Simulation summary

We ran DFT-r2SCAN on rock-salt CaO and found that its formation energy is -3.22 eV per atom. Measurements on CaO (Fm-3m) find a formation enthalpy of -635.09 kJ/mol (lime, 298 K, calorimetry).
When rock-salt YS [Fm-3m] is calculated with optB86b-vdW, the formation energy is -2.17 eV per atom.
When AsI3 [R-3] is calculated with HSEsol, the formation energy is -0.20 eV per atom. When it is measured, the formation enthalpy is -58.2 kJ/mol (D0_5, trigonal, 298 K).
When cubic perovskite ZrBaO3 is calculated with r2SCAN+D4, the formation energy is -3.65 eV per atom. Experiment gives ZrBaO3 (Pm-3m) a formation enthalpy of -1780 kJ/mol (298 K, Barin's thermochemical tables).